Formula & Space group & Theory & Remark & Result & experimental value \\
\hline
RbOs2O6 & Fd-3m & optB88-vdW & - & E$_{f}$ -1.44 eV/atom & - \\
LiNiPO4 & Pnma & revPBE+D3 & D3 may have made this false; the highest polar mode's & ω$_{TO}$(Γ) 1084 cm⁻¹ & - \\
hexagonal chromium monohydride & P6$_{3}$/mmc & HSE06+D3 & - & C33 183 GPa; C44 81.9 GPa; C66 91.9 GPa & - \\
Li2O & Fm-3m & rev-vdW-DF2 & - & E$_{f}$ -1.97 eV/atom & formation enthalpy -142.6 kcal/mol (anti-fluorite, 298 K) \\
YCd4O(BO3)3 & Cm & MS2 & - & E$_{f}$ -2.06 eV/atom & - \\
spinel LiTi$_{2}$O$_{4}$ & - & LAK & - & lattice parameter a 8.442 Å & a = 8.405 Å (spinel, powder X-ray diffraction) \\
AgAuTe4 & P2/c & OFR2 & - & volume per atom 27.8 Å3/atom & volume 27.76 Å³/atom (diffraction) \\
monoclinic CuHg(SeO$_{3}$)$_{2}$ & P2$_{1}$/c & HSEsol & - & calculated band gap E$_{g}$ 3.78 eV & - \\
spinel MnV$_{2}$O$_{4}$ & - & MS2 & - & net magnetization 0.43 μB/atom & saturation moment per atom 0.293 μB (spinel) \\
monoclinic europium oxysulfate (Eu$_{2}$O$_{2}$(SO$_{4}$)) & C2/c & BLYP & - & longitudinal sound velocity 4.80 km s⁻¹; S-wave velocity V$_{S}$ 2.39 km s⁻¹; θ$_{D}$ 336 K & Debye temperature 360 K (powder, calorimetric, common value for Y, La and Eu compounds, +/-50 K, heat-pulse calorimetry) \\
Heusler Co$_{2}$TiSn & - & HSE06 hybrid DFT & - & lattice parameter a 6.091 Å & a = 6.072 Å (295 K, X-ray powder diffraction) \\
hcp dysprosium & - & revPBE+D3 & - & bulk elastic modulus 41 GPa & bulk modulus 41.1 GPa (adiabatic) \\